DFT results

| Formula | Space group | Case | experiment | Functional | Remark | Result |
|---|---|---|---|---|---|---|
| Co8 Mn4 Ta3 V1 | Pm-3m, no. 221 | +0.5% biaxial strain in the (111) plane | - | DFT (PBEsol) | - | computed band gap 0.00 eV |
| Ta1 V8 | I4/mmm, no. 139 | +1.5% biaxial strain in the (001) plane | - | MACE-MPA-0 (machine-learned potential) | - | volume 14.1 Å³ per atom |
| Cd1 Cu2 Ge1 S3 Se1 | P1, no. 1 | - | - | DFT (PBEsol) | doubtful: the gap is so narrow that the bands may be inverted | mean electron mass 0.06 electron masses |
| C2 Fe2 Y1 | I4/mmm, no. 139 | - | - | r2SCAN meta-GGA | - | elastic constant C33 239.9 GPa; elastic constant C44 63.68 GPa; Poisson's ratio (Hill average) 0.274; longitudinal speed of sound in a polycrystal 6.744 km/s; transverse speed of sound in a polycrystal 3.763 km/s; elastic Debye temperature 557.3 K |
| PbO2 | Fm-3m | at 3 GPa | PbO2 (P42/mnm) at ambient pressure: volume 13.88 Å³/atom (diffraction) | rSCAN | - | volume 12.3 Å³ per atom |
| Ca3 Zn1 | Cmcm, no. 63 | - | - | BEEF-vdW | - | density of states within about 0.2 eV of the Fermi level 1.119 states/eV per atom |
| WHfSiGe3 | C2 | - | - | r²SCAN+rVV10 | - | computed band gap 0.00 eV |
| Ni8N | Fm-3m | +1.5% uniaxial strain along [001] | - | HSE06 hybrid DFT | doubtful: the run may have ended in a false, metastable or unconverged electronic or spin state | largest spin moment on one atom 1.009 μB |
| Cd2 F6 Sr1 | C2/m, no. 12 | - | - | HSE06 hybrid DFT | - | computed smallest direct gap 6.116 eV |
| C2 In2 Nb1 Zr3 | P3m1, no. 156 | - | - | SevenNet-l3i5 (machine-learned potential) | - | lowest optical phonon at the zone centre (negative if imaginary) 49.50 cm⁻¹ |
| Ca5B3O9F | Cm | +4.5% shear strain between [100] and [010] | - | r2SCAN meta-GGA | - | onset of strong absorption (10 per μm) 6.814 eV; reflectance at 589 nm 6.675 %; refractive index at 589 nm 1.697; extinction coefficient at 589 nm 0.000; refractive index at 193 nm 2.073; extinction coefficient at 193 nm 0.091 |
| Ba1 Mn1 P2 V1 | F222, no. 22 | - | - | r2SCAN meta-GGA | not the ground state; doubtful: the cell isn't fully relaxed | density of states within about 0.4 eV of the Fermi level 0.359 states/eV per atom; spin polarisation near the Fermi level -63.42 %; largest spin moment on one atom 3.650 μB; energy relative to the I-4m2 order 30.22 meV/atom |